Simulation summary

We ran PET-OMAD-S (machine-learned potential) on CaZr2Pt2 (space group I4/mmm) (remark: without LO-TO splitting) and found that its highest optical phonon frequency at Γ is 230 1/cm.

We ran DFT (PBEsol) on ordered BeHg2Te0.5Se2.5 (space group #8) (-1.5% (001) biaxial strain) (remark: without LO-TO splitting) and found that its highest optical phonon frequency at Γ is 510 1/cm.

When ordered PbSe0.8Te0.2 (space group #166) is calculated with r2SCAN meta-GGA (remark: without LO-TO splitting), the highest optical phonon frequency at Γ is 147 1/cm.

When SiP (space group #166) (at a pressure of 1.5 GPa) is calculated with PBEsol+D3(BJ) (remark: without LO-TO splitting), the highest optical phonon frequency at Γ is 560 1/cm. As measured, SiP (Cmc21) at ambient pressure has a highest zone-centre phonon of 554 cm⁻¹ (polarised Raman).

We ran r2SCAN meta-GGA on MgCdZnS3 (space group #44) (remark: without LO-TO splitting) and found that its highest optical phonon frequency at Γ is 372 1/cm.

When SnZrCl6 (space group #148) (-0.8% strain applied along the [0001] axis) is calculated with r2SCAN meta-GGA (remark: without LO-TO splitting), the highest optical phonon frequency at Γ is 324 1/cm.

We ran HSE12 on NiCo2Sn2 (space group #187) (remark: not the ground state; doubtful: the run may have ended in a false, metastable or unconverged electronic or spin state; without LO-TO splitting) and found that its highest optical phonon frequency at Γ is 250 1/cm.

We ran r2SCAN meta-GGA on MgZr3N (space group #47) (-3.6% strain applied along the [100] axis) (remark: without LO-TO splitting) and found that its highest optical phonon frequency at Γ is 599 1/cm.